Simulation summary

Task: estimate the r²SCAN result for BaPd4Sb4 [I4/m, tetragonal].
Answer: highest Γ-point phonon frequency without LO–TO splitting 173 cm⁻¹, min. optical phonon freq. 53 cm⁻¹ and frequency of Ba vibrating in phase with its periodic images 84 cm⁻¹

Q: What does r²SCAN give for Dy3ZrNi4B16 [I-4m2]?
A: The highest Γ-point phonon frequency without LO–TO splitting is 1168 cm⁻¹, the min. optical phonon freq. is 108 cm⁻¹ and the root-mean-square vibrational frequency is 563 cm⁻¹.

Task: estimate the r²SCAN+U result for copper oxyselenite [P2_1/c, monoclinic].
Answer: highest Γ-point phonon frequency without LO–TO splitting 812 cm⁻¹, fraction of the total IR intensity in the strongest line 18 %, IR intensity of the strongest mode 536 km/mol per formula unit and total IR intensity per unit volume 34.69 km/mol per Å³
In the lab, Cu2O(SeO3) (cubic P2_13, P213) shows a highest zone-centre phonon of 831 cm⁻¹ (single crystal, 20 K, IR reflectance).

Task: estimate the r²SCAN result for CaNiPb3 [Pm-3m, cubic].
Answer: highest Γ-point phonon frequency without LO–TO splitting 188 cm⁻¹ and min. optical phonon freq. -63 cm⁻¹